Computed values

When Ba2LuBiO6 (space group R-3) is calculated with r²SCAN0, of the electrons alone, at long wavelengths, the birefringence is 0.008 and the refractive index is 1.985.

We ran AMSET without the carriers' screening of phonons (r²SCAN's bands fitted to HSE06's, with spin-orbit coupling) on Zn3Te2Se (space group Imm2) (temperature: 900, bands: hse06, carriers: holes, doping: 19) and found that its mobility of holes at 900 K by AMSET is 17 cm²/(V s), its mobility of holes at 900 K by AMSET along the second-best axis is 15 cm²/(V s), its share of polar phonons in the pure crystal's scattering of holes at 900 K is 93 %, its rate at which polar phonons scatter holes in the pure crystal at 900 K is 163.2 per ps, its mobility with 10¹⁹ holes per cm³ at 900 K by AMSET is 15 cm²/(V s) and its conductivity with 10¹⁹ holes per cm³ at 900 K by AMSET is 24 S/cm.

When orthorhombic NiSeO₄ (space group Cmcm) is calculated with r2SCAN meta-GGA, the free path beyond which half of the heat is carried at 300 K by the Boltzmann equation in r2SCAN is 39.3 nm and the share of the heat-carrying phonons' scattering that is by four-phonon collisions at 300 K by the Boltzmann equation in r2SCAN is 3.9 %.

We ran r2SCAN meta-GGA on a (211) slab of tetragonal Fe₄Pd₅ intermetallic (space group I4/mmm) and found that its work function is 4.43 eV.

We ran HSE06+D3 on chalcopyrite MgGeP₂ and found that its net magnetic moment is 0.00 μB/atom.

When cubic Ca₄Rh₃ intermetallic (space group I-43d) is calculated with r2SCAN meta-GGA, the density is 4.91 g/cm³, the energy above competing phases is 248 meV/atom, the cohesive energy is 3.65 eV/atom and the states at Fermi level is 0.98 per eV per atom.

We ran r2SCAN meta-GGA on monoclinic strontium cobalt fluoride (SrCoF₅) (space group P2₁/c) and found that its volume is 13.1 Å³/atom.

When orthorhombic NaAlP₂S₆ (space group Fdd2) is calculated with r²SCAN+rVV10, the density is 2.22 g/cm³, the energy above competing phases is -27 meV/atom and the cohesive energy is 3.82 eV/atom.

We ran Boltzmann equation in the hybrid HSE06 on monoclinic gadolinium molybdenum oxide (Gd₂MoO₆) (space group C2/c) (remark: without scattering by spins) and found that its ratio of the best direction's lattice thermal conductivity to the worst's at 300 K by the Boltzmann equation in HSE06 is 1.34, its lattice thermal conductivity in its worst direction at 300 K by the Boltzmann equation in HSE06 is 2.00 W/(m K) and its mean lattice thermal conductivity in HSE06 at 300 K is 2.26 W/(m K).

We ran r2SCAN meta-GGA on HfTiO4 (space group P-1) and found that its lattice thermal conductivity in its best direction at 300 K by the Boltzmann equation in r2SCAN is 6.25 W/(m K).

We ran r2SCAN meta-GGA on orthorhombic strontium zirconium nitride (Sr₇ZrN₆) (space group Pbcn) and found that its bulk modulus is 51 GPa.

When Ca2Cu3O5 (space group Cmmm) is calculated with r²SCAN+U, the highest vibration at Γ, without the longitudinal shift is 647 cm⁻¹, the share of the strongest infrared line in the strength of all is 18 %, the strength of the strongest infrared line is 1099 km/mol per formula unit, the strength per volume of all the infrared lines is 50.85 km/mol per Å³ and the frequency of the strongest infrared line is 583 cm⁻¹.

We ran Boltzmann equation in r²SCAN+U on BiNiO(AsO4) (space group P-1) and found that its share of the lattice thermal conductivity that is tunnelling between modes at 300 K by the Boltzmann equation in r2SCAN+U is 4.91 % and its mean width of the phonons, as a share of their frequency, in r2SCAN+U at 300 K is 1.9 %.

When alpha-Zn₃(PO₄)₂ is calculated with r2SCAN meta-GGA, the lattice thermal conductivity along a at 300 K by the Boltzmann equation in r2SCAN is 2.52 W/(m K), the lattice thermal conductivity along b at 300 K by the Boltzmann equation in r2SCAN is 2.49 W/(m K), the lattice thermal conductivity along c at 300 K by the Boltzmann equation in r2SCAN is 1.81 W/(m K), the free path beyond which half of the heat is carried at 300 K by the Boltzmann equation in r2SCAN is 18.5 nm, the mean lattice thermal conductivity with one isotope of each element at 300 K by the Boltzmann equation in r2SCAN is 2.23 W/(m K) and the share of the heat-carrying phonons' scattering that is by four-phonon collisions at 300 K by the Boltzmann equation in r2SCAN is 25.9 %.

When monoclinic CuCd₂AlSe₂S₂ (space group Cm) is calculated with AMSET without the carriers' screening of phonons (r²SCAN's bands fitted to HSE06's, with spin-orbit coupling), the mobility of electrons at 600 K by AMSET is 71 cm²/(V s), the peak power factor with electrons at 600 K by AMSET is 3.6 μW/(cm K²), the Seebeck coefficient with 10¹⁹ electrons per cm³ at 600 K by AMSET is -192 μV/K, the peak figure of merit with electrons at 600 K for an assumed lattice is 0.19, the mobility of electrons at 600 K by AMSET along the second-best axis is 72 cm²/(V s) and the rate at which polar phonons scatter electrons in the pure crystal at 600 K is 111.2 per ps.

When tetragonal lanthanum zirconium nitride (La₄ZrN₅) (space group I4) is calculated with DFT (PBEsol), the shear modulus is 69 GPa and the Young's modulus is 177 GPa.

We ran r2SCAN meta-GGA on tetragonal barium oxide (Ba₂O) (space group P4/nmm) and found that its net magnetic moment is 0.00 μB/atom.

When orthorhombic Ca₂LaCu₆ intermetallic (space group Imma) is calculated with r2SCAN meta-GGA, the bulk modulus is 64 GPa.

When coesite (SiO₂) (space group C2/c) is calculated with r²SCAN+rVV10, the density is 2.94 g/cm³, the energy above competing phases is 5 meV/atom and the cohesive energy is 6.55 eV/atom. In experiments on SiO2 (C2/c), the density is 2270 kg/m³ (α tridymite) and the cohesive energy is 6.3685 eV per atom (coesite, 0 K).

When a (010) slab of orthorhombic barium magnesium sulfide (BaMg₂S₃) (space group Immm) is calculated with r2SCAN meta-GGA, the ionization energy is 4.94 eV.

When monoclinic yttrium zirconium oxide (Y₂ZrO₅) (space group P2₁/c) (temperature: 300) is calculated with r2SCAN meta-GGA, the lattice thermal conductivity in its best direction at 300 K by the Boltzmann equation in r2SCAN is 2.13 W/(m K), the mean lattice thermal conductivity with one isotope of each element at 300 K by the Boltzmann equation in r2SCAN is 1.80 W/(m K), the share of the heat-carrying phonons' scattering that is by four-phonon collisions at 300 K by the Boltzmann equation in r2SCAN is 14.8 %, the free path beyond which half of the heat is carried at 300 K by the Boltzmann equation in r2SCAN is 10.6 nm, the lattice thermal conductivity along a at 300 K by the Boltzmann equation in r2SCAN is 1.74 W/(m K) and the lattice thermal conductivity along b at 300 K by the Boltzmann equation in r2SCAN is 2.13 W/(m K).

When Sm8Sb3O8 (space group C2/m) is calculated with r2SCAN meta-GGA, the density is 7.30 g/cm³, the energy above competing phases is 11 meV/atom and the states at Fermi level is 0.06 per eV per atom.

We ran r2SCAN meta-GGA on wurtz-stannite Cu₂MnSiS₄ and found that its density is 3.82 g/cm³, its energy above competing phases is -9 meV/atom and its cohesive energy is 4.15 eV/atom. As measured, Cu2MnSiS4 (Pmn21) has a density of 3.7431 g/cm³ (orthorhombic, calculated from X-ray cell).

When Gd3Y5O12 (space group P1) is calculated with r2SCAN meta-GGA, the formation energy is -3.81 eV/atom.

We ran r2SCAN meta-GGA on MgS (space group F-43m) (remark: without LO-TO splitting) and found that its highest zone-center phonon frequency is 336 cm-1. Experimentally, MgS (Fm-3m) has a highest zone-centre phonon of 240 cm⁻¹ (infrared spectroscopy).

We ran r²SCAN+rVV10 on a (010) slab of orthorhombic calcium bismuth oxide (Ca₇Bi₃O₂) (space group Cmmm) and found that its work function is 2.22 eV.

When tetragonal copper mercury selenide (CuHg₃Se₄) (space group I-42m) is calculated with DFT (PBEsol), the volume is 26.1 Å³/atom.

When tetragonal LiAg₆Cd intermetallic (space group P4/mmm) is calculated with r²SCAN, with independent particles, the film's extinction coefficient k at 193 nm is 1.23, the film's refractive index n at 193 nm is 0.94 and the thickness for an optical density of 3 at 193 nm is 91 nm.

When Ca2Rh3Si (space group R-3m) is calculated with r2SCAN meta-GGA, the shear modulus is 56 GPa and the Young's modulus is 147 GPa.

When Ca3Ga2Ge3O12 (space group Ia-3d) is calculated with r2SCAN meta-GGA, the bulk modulus is 148 GPa. Measurements on it find a bulk modulus of 165 GPa (garnet, single crystal, from measured elastic constants, Brillouin scattering).

We ran Boltzmann equation in r²SCAN, with Be's mass set to 65.4 on chalcopyrite BeSiAs₂ (temperature: 300, mass of: Be, mass: 65.4) and found that its mean lattice thermal conductivity at 300 K by the Boltzmann equation in r2SCAN, with one element's mass changed is 44.59 W/(m K), its lattice thermal conductivity in its best direction at 300 K by the Boltzmann equation in r2SCAN, with one element's mass changed is 45.27 W/(m K), its lattice thermal conductivity in its worst direction at 300 K by the Boltzmann equation in r2SCAN, with one element's mass changed is 43.22 W/(m K), its ratio of the best direction's lattice thermal conductivity to the worst's at 300 K by the Boltzmann equation in r2SCAN, with one element's mass changed is 1.05, its mean lattice thermal conductivity with one isotope of each element at 300 K by the Boltzmann equation in r2SCAN, with one element's mass changed is 44.75 W/(m K) and its mean width of the phonons, as a share of their frequency, at 300 K by the Boltzmann equation in r2SCAN, with one element's mass changed is 0.32 %.

We ran r2SCAN meta-GGA on a (112) slab of tetragonal magnesium iron gallium oxide (MgFeGaO₄) (space group P4₁22) and found that its surface energy is 1.64 J/m2.